Simulation summary

| formula | symmetry | case | expt. | theory | calculated largest gap near E<sub>F</sub> [eV] | calculated energy of the lowest unoccupied state relative to the highest occupied state [eV] |
|---|---|---|---|---|---|---|
| rock-salt RbI | Fm-3m | Br substituting for I, 1 in 16 | undoped RbI (rocksalt, Fm-3m): band gap 6.1 eV | HSE06@PBE | 4.678 | 4.678 |
| marcasite iron disulfide | - | sulfur-site chlorine (Cl<sub>S</sub>), substituted fraction x = 1/16 | - | DFT-PBE | 0.341 | 0.084 |